WMoSeTe3 (space group P3m1), neutral Se vacancy, 24-atom cell by rev-vdW-DF2 -> avg. 1NN radial relaxation around the defect (+ outward, − inward) -0.025 Å, displacement d_max of the most displaced host atom 0.035 Å
IrSn₂ (space group Fm3̄m, no. 225), tin-site antimony (SbSn), Sb doping level: 25% by LDA -> DOS within ~0.4 eV of EF 0.304 states/eV per atom
SiGe (space group R3̄m, no. 166), neutral germanium on the silicon site (GeSi), cell size N_atoms = 64 by PBE0 -> calculated largest energy gap near the Fermi level 1.780 eV, calculated gap between the highest occupied and lowest unoccupied levels 1.780 eV [observed: Si0.5Ge0.5 (alloy, amorphous): optical gap = 1.45 eV (film, hydrogenated a-Si,Ge:H, about 50 at.% Ge, glow discharge, Tauc plot)]
GeBiSbTe₄ (space group R3m, no. 160) by rVV10 -> direction-averaged hole mass mh (harmonic mean) 0.056 m₀
In3Al2P3As2 (space group Cm), neutral In vacancy (site 2 of 3), 30-atom cell, from the pure elements by PBE+D3(BJ) (remark: doubtful: it includes the strain energy of another functional's geometry) -> defect formation enthalpy ΔHf 2.5 eV
Ga₅AlAs₆ (space group Cm, no. 8) by LDA -> calculated gap between the highest occupied and lowest unoccupied levels 0.163 eV
PtSSe (space group C2/m, no. 12), platinum-site antimony (SbPt) (next to 2 S and 4 Se), Sb doping level: 8.33% by r2SCAN+rVV10 -> DOS within ~0.4 eV of EF 0.140 states/eV per atom
AuCuSn₂ (space group R3, no. 146) by LDA -> DOS within ~0.4 eV of EF 0.358 states/eV per atom
tetradymite-type Sb₂SeTe₂, free-standing 2D crystal, 2-layer-thick film by PBE+D3 -> calculated band gap 0.4 eV [observed: bulk Sb2SeTe2 (R-3m): band gap = 0.34 eV (296 K, optical transmission)]
platinum(II) sulfide (space group P4₂/mmc, no. 131), sulfur-site chlorine (ClS), (001)-oriented, in-plane biaxial strain of -0.75%, 1 of 16 sites doped by PBEsol -> lattice constant a 3.449 Å, c lattice constant 6.147 Å, mean dopant-site bond length (CN = 4) 2.386 Å, ΔV_atom/V_atom 0.670 %
Hf₂Si₃C₅ (space group P3m1, no. 156), hafnium-site yttrium (YHf) (site 1 of 2), substituted fraction x = 1/8 by PBEsol -> total spin moment per cell 1.001 μB, largest local magnetic moment (spin contribution) 0.127 μB
lutetium oxide, (0001)-oriented slab, approximately 12 Å thick, with S on the outermost O sites by HSE06 -> electron affinity 4.7 eV
dicesium trisulfide (space group Cmc2₁, no. 36), (100)-oriented surface, 3.9 Å thick by vdW-DF-C09 -> valence band maximum below the vacuum level 3.8 eV
HfZrTiN₃ (space group Imm2, no. 44) by MACE-MPA-0 (machine-learned potential) -> formation energy from the elements -1.7 eV/atom
Cu₃Sn (space group P6₃/mmc, no. 194) by PBEsol -> formation energy from the elements 0.0 eV/atom [observed: Cu3Sn (ε): formation enthalpy = -30 kJ/mol]
Pt₄BiSb₇ (space group R3, no. 146) by r2SCAN -> mass density 10.95 g/cm³, ⟨dNN⟩ 2.696 Å, lattice constant a 9.288 Å, c lattice constant 11.22 Å, mean separation ⟨d⟩ between bismuth and its 4 closest neighbors 2.795 Å, mean separation ⟨d⟩ between antimony and its 4 closest neighbors 2.734 Å
BiSbSe₂Te (space group P2/m, no. 10), free-standing 2D crystal, 1L by SevenNet-0+D3(BJ) (machine-learned potential) -> formation energy from the elements -0.2 eV/atom
B2 nickel monoaluminide (space group Pm3̄m, no. 221), aluminum-site gallium (GaAl), Ga doping level: 12.5% by LDA -> DOS within ~0.4 eV of EF 0.440 states/eV per atom
SnGeS₄ (space group P3m1, no. 156), tin-site indium (InSn), substituted fraction x = 1/4 by PBE+D3(BJ) -> lattice constant a 3.540 Å, c lattice constant 11.43 Å, mean dopant-site bond length (CN = 6) 2.583 Å, ΔV_atom/V_atom -1.208 %
Ba2Pt3O8 (space group R-3m) by SevenNet-0 (machine-learned potential) -> formation energy from the elements -1.3 eV/atom
Si2CGe (space group R3m), B substituting for C, 1 in 7 by PBEsol (remark: doubtful) -> DOS within ~0.4 eV of EF 0.205 states/eV per atom
TiSi₂O₆ (space group C222, no. 21), neutral oxygen monovacancy (VO) (next to 2 Si), 36-atom supercell, elemental reference states by PBEsol -> defect formation enthalpy ΔHf 5.5 eV
GeIn₂Te₄ (space group R3̄m, no. 166), free-standing 2D crystal, 1L by r2SCAN+rVV10 -> calculated band gap 0.0 eV
Y₄InN₅ (space group Immm, no. 71) by PBEsol -> volume 14 A^3/atom
beta-cristobalite silica (space group I4̄2d, no. 122), (110)-oriented surface, 7.1 Å thick by PBEsol -> E_surf 2.0 J/m^2 [observed: SiO2 (phase not stated): mean surface energy = 0.307 J/m² (silica)]
Zn₃CdO₄ (space group P4̄3m, no. 215) by r2SCAN -> volume 13 A^3/atom
HfZrO4 (space group Cmmm) by LAK -> calculated largest energy gap near the Fermi level 4.191 eV, calculated gap between the highest occupied and lowest unoccupied levels 4.191 eV
Nb₆SnPb (space group Pm3̄, no. 200) by PBE -> ΔH_mix relative to Nb₃Sn (Pm3̄n) and Nb₃Pb (Pm3̄n) -1.555 meV per atom
ZrGe₂Si₃N₈ (space group Pm, no. 6) by HSE06 -> calculated largest energy gap near the Fermi level 3.832 eV, calculated gap between the highest occupied and lowest unoccupied levels 3.832 eV
Ti₂Pt₂SiGe (space group P4̄m2, no. 115) by r2SCANh -> calculated band gap 1.7 eV
BeZnSeTe (space group P3m1, no. 156), beryllium-site lithium (LiBe), substituted fraction x = 1/9 by PBEsol (remark: doubtful) -> total spin moment per cell 0.442 μB, largest local magnetic moment (spin contribution) 0.043 μB
SrLa2P2Cl2 (space group Cc), neutral La vacancy (site 2 of 2), 28-atom cell by PBEsol -> avg. 1NN radial relaxation around the defect (+ outward, − inward) 0.025 Å, displacement d_max of the most displaced host atom 0.914 Å